Within r2SCAN meta-GGA, Ga2Al2B3P7 in Imm2 is found to have a V/N of 16.3 Å3/atom.

Within DFT (PBEsol), KGeAs in R3m is found to have a V/N of 26.8 Å3/atom.

Within PET-OMAD-S (machine-learned potential), CuIn3P2Se2 in P-4m2, no. 115 is found to have a V/N of 24.7 Å3/atom.

rock-salt SnSb in Fm-3m was studied in HSE06 hybrid DFT, where its V/N equals 28.6 Å3/atom. In experiments on SnSb (Fm-3m), the volume is 28.79 Å³/atom (diffraction).